DFT results

Q: What does r2SCAN+U give for F2 Li1 O2 V1 in P2$_1$/m, no. 11 (remark: the crystal is unstable)?
A: The oxidative stability limit versus lithium is 4.34 V and the onset voltage of reduction relative to lithium is 4.12 V.

Task: estimate the DFT-HSE06 result for Cl2 F9 Mg2 Rb3 in I4/mmm, no. 139.
Answer: calculated minimum direct band gap 5.17 eV

Q: What does r2SCAN+rVV10 give for Cs2MgI2Cl4 in P4/mmm?
A: The crystallographic density D$_x$ is 3.33 g/cc, the energy relative to competing phases is 36 meV per atom and the cohesive energy is 3.07 eV per atom.

Q: What does r2SCAN+U give for Fe1 Nb1 O4 in I4$_1$md, no. 109?
A: The largest local moment is 4.00 Bohr magnetons, the magnetic polarization J is 0.00 T and the energy advantage of parallel spin alignment over the best alternative arrangement is -79.3 meV per magnetic atom.

Q: What does r2SCAN+U+rVV10 give for tetragonal RbCrF$_3$ perovskite?
A: The crystallographic density D$_x$ is 4.30 g/cc.

Q: What does DFT-r2SCAN give for B4 N1 Sc1 Y2 in P6$_3$/mmc, no. 194?
A: The mean linear thermal expansion coefficient at 300 K within the full quasi-harmonic approximation (r2SCAN) is 7.1 ppm/°C and the fraction of the positive contribution to thermal expansion canceled by modes with negative Grüneisen parameters at 300 K (r2SCAN) is 0.0 %.

Q: What does DFT-PBE give for tetragonal CsPb$_2$Cl$_5$?
A: The V/N is 33 Å³ per atom.
As measured, CsPb2Cl5 (I4/mcm) has a volume of 30.19 Å³/atom (223 K, diffraction).

Q: What does DFT-r2SCAN give for antiperovskite Fe3RhN in Pm-3m?
A: The crystallographic density D$_x$ is 8.36 g/cc, the energy relative to competing phases is 38 meV per atom, the cohesive energy is 4.98 eV per atom and the density of states at the Fermi level is 0.61 per eV per atom.